Calculated properties

Compound	Symmetry	measured	Method	Bulk modulus [GPa]
Na2SrMnV2O8	P21/c, monoclinic	-	r2SCAN+U	72
intermetallic MgPd5Hg2	Cmmm, orthorhombic	-	DFT (r2SCAN)	138
zirconium(IV) oxide (ZrO2)	Pca21, orthorhombic	ZrO2 (P21/c): bulk modulus = 159 GPa (powder, 298 K, synchrotron X-ray diffraction under hydrostatic pressure)	r2SCAN+rVV10	211
Ti4GeSb2	I4/mcm	-	DFT (r2SCAN)	91
Cd24Zn7VO32	Cm	-	DFT (r2SCAN)	111
LiTiCoGe (lithium titanium cobalt germanide)	F-43m, cubic	-	DFT (PBEsol)	153
Lu8Y7MoO18(O2)7	Cm, monoclinic	-	DFT (r2SCAN)	152
intermetallic Co3Ru	P-6m2, hexagonal	-	DFT (r2SCAN)	241